Computed values

crystal	space group	theory	remark	lattice constant a [Å]	lattice parameter c [Å]	lab value
hcp Dy	P63/mmc	revTPSS	-	3.561	5.554	a = 3.59, c = 5.647 Å (hcp)
manganese niobium oxide Mn4Nb2O9	P-3c1	revPBE+D3	D3 may have made this false	5.299	14.276	a = 5.177, c = 14.168 Å (diffraction)